Computed values

| crystal | space group | case | theory | remark | result | observed |
|---|---|---|---|---|---|---|
| NbTaN$_{2}$ | P3m1 | - | PET-OMat-S (machine-learned potential) | - | lowest optical phonon at the zone centre (negative if imaginary) 77.59 cm⁻¹ | - |
| KLaTe2 | R-3m | +3% uniaxial strain along [1-100], other dimensions held | DFT (PBE) | - | mean distance to the nearest neighbour 3.351 Å; shortest distance from K to its first shell of neighbours 3.618 Å; longest distance from K to its first shell of neighbours 3.682 Å | - |
| Bi$_{2}$SeTe$_{2}$ | - | 2D form | optB88-vdW | doubtful | electron affinity 5.09 eV | - |
| InPbTe2 | P4/mmm | - | MACE-MPA-0 (machine-learned potential) | - | shear modulus (Hill average) 16.75 GPa; Young's modulus (Hill average) 43.49 GPa; elastic constant C11 58.03 GPa; elastic constant C12 34.37 GPa; elastic constant C13 17.10 GPa; elastic constant C33 70.37 GPa | - |
| TiHfSe$_{4}$ | P$\bar{4}$m2 | - | DFT (PBEsol) | - | energy of formation -0.90 eV/atom | - |
| Zn$_{2}$MgO$_{3}$ | P3m1 | lattice parameters set to CdZn$_{2}$O$_{3}$ values | DFT (PBEsol) | - | hole mass (harmonic mean over directions) 0.709 m_e; shear modulus (Hill average) 48.09 GPa; Young's modulus (Hill average) 121.3 GPa; elastic constant C11 157.8 GPa; elastic constant C12 60.32 GPa | - |
| cubic silicon nitride | - | -1.2% (001) biaxial strain | DFT (PBEsol) | - | theoretical smallest direct gap 3.241 eV | unstrained Si3N4 (cubic spinel, Fd-3m): band gap = 4.8 eV (powder, soft X-ray absorption and emission spectroscopy) |
| Ca$_{3}$SiS | Imma | - | DFT (r2SCAN) | - | density 2.113 g/cm³; mean distance to the nearest neighbour 2.773 Å; lattice constant a 7.269 Å; lattice constant b 10.74 Å; lattice constant c 7.261 Å; mean distance from the S site to its 6 nearest neighbours 2.747 Å | - |
| inverse spinel magnesium orthostannate | Imma | shear strain of +4.5% between the [010] and [001] directions | DFT (PBE) | doubtful | hole mass (harmonic mean over directions) 2.156 m_e | - |
| Be$_{3}$BaO$_{4}$ | P$\bar{6}$2c | - | DFT (r2SCAN) | - | energy of formation -2.95 eV/atom | - |
| Cd$_{4}$SeTe$_{3}$ | Pmm2 | - | bond-order (force field) | - | energy relative to the Pm structure -2.99 meV/atom | - |
| B2 GaCo | - | -3.6% uniaxial strain parallel to [110] | DFT (PBE) | - | volume 11.9 Å³/atom | unstrained GaCo (Pm-3m): volume = 11.98 Å³/atom (diffraction) |
| calcium pyroniobate (Ca$_{2}$Nb$_{2}$O$_{7}$) | Fd$\bar{3}$m | -1% (110) biaxial strain | DFT (PBEsol) | - | density 4.523 g/cm³; mean distance to the nearest neighbour 2.038 Å; shortest distance from Ca to its first shell of neighbours 2.236 Å; longest distance from Ca to its first shell of neighbours 2.248 Å; strain normal to the (110) plane 0.600 % | unstrained Ca2Nb2O7 (P21): density = 4.39 g/cm³ |
| seifertite (SiO2) | Pbcn | - | SevenNet-0 (machine-learned potential) | - | volume 7.9 Å³/atom | SiO2 (P3221): volume = 13.03 Å³/atom (diffraction) |
| Ge$_{2}$SiN$_{4}$ | I$\bar{4}$2d | -1.2% (001) biaxial strain | DFT (PBEsol) | - | energy relative to the unstrained cell 2.881 meV/atom; mean in-plane stress, positive in tension -3.197 GPa | - |
| SnPbO$_{2}$ | - | 2D form, both in-plane lattice constants changed by +4% | PET-MAD-S 1.6 (machine-learned potential) | without LO-TO splitting | top optical phonon 461 cm-1 | - |